First-principles data

formula  symmetry  case  theory  remark  result  experiment
MgCo4O5  I-4m2  -  PET-OMat-S (machine-learned potential)  -  lowest zone-center optical phonon frequency (negative if imaginary) 92.06 1/cm  -
MgNiO2  R-3m  -  PBEsol  -  lattice parameter a 2.980 angstrom; lattice constant c 14.19 angstrom; mass density 5.248 g cm⁻³; ⟨d_NN⟩ 2.088 angstrom  -
CdZn2S3  P3m1  under biaxial strain of -1.6% in the (0001) plane  PET-OMat-S (machine-learned potential)  -  cell volume per atom 22 Å³ per atom  -
Mg3Zn2Cd3S8  Pm  -  r²SCAN  -  electron effective mass m* 0.21 m0  -
BiSbS3  -  two-dimensional crystal  MS2  doubtful: it includes the strain energy of another functional's geometry  E_f -0.3 eV/atom  -
W2SSe3  P3m1  -  PET-OMat-S (machine-learned potential)  doubtful: it includes the strain energy of another functional's geometry  energy difference ΔE with respect to the P-3m1 arrangement having 20% dissimilar-atom pairs 0.172 meV atom⁻¹  -
Sr3Zr2SnO9  P4/mmm  -  PBE  -  elastic stiffness coefficient c13 74.78 GPa; elastic stiffness coefficient c33 302.7 GPa; elastic stiffness coefficient c44 75.40 GPa; isotropic Poisson ratio (VRH) 0.252; polycrystalline longitudinal sound velocity 6.998 km/s; S-wave velocity of the polycrystalline material 4.028 km/s  -
beta-NaFeO2-type zinc germanium nitride  -  under biaxial strain of +1.5% in the (001) plane  PBE+D3+U  -  cell volume per atom 11 Å³ per atom  unstrained ZnGeN2 (Pna21): volume = 11.40 Å³/atom (diffraction)
SnSi3O8  C2  under biaxial strain of -2.4% in the (001) plane  HSE06@PBE  -  calculated band gap 5.4 eV  -
LiPtInPb  F-43m  -  PET-OMat-S (machine-learned potential)  -  lowest zone-center optical phonon frequency (negative if imaginary) 68.74 1/cm  -
NiBi2  C2/m  under biaxial strain of -2.4% in the (001) plane  PBEsol  -  N(E) within ~0.2 eV of E_F 0.486 states/eV per atom  -
Bi3Te2Se  P3m1  -  PBE+D3(BJ)  -  lattice parameter a 4.364 angstrom; lattice constant c 23.30 angstrom; mass density 8.306 g cm⁻³; ⟨d_NN⟩ 3.038 angstrom; shortest Te–neighbor distance in the first coordination shell 3.058 angstrom; longest Te bond length in the first coordination shell 3.462 angstrom  -
MgZn5O6  P3m1  under biaxial strain of -2% in the (0001) plane  PBE  -  electron effective mass m* 0.21 m0  -
Ta2NbWRu4  P4mm  -  PET-MAD-S 1.6 (machine-learned potential)  -  lowest zone-center optical phonon frequency (negative if imaginary) 26.63 1/cm  -
Hf3Nb3CrN7  Cm  -  SevenNet-0 (machine-learned potential)  -  E_f -1.3 eV/atom  -
PbGeCTe  -  two-dimensional crystal, strained -1% along both in-plane axes  LDA  -  E_strained − E_unstrained 3.972 meV atom⁻¹; average in-plane stress σ_2D (+ tensile, − compressive) -2.805 N/m  -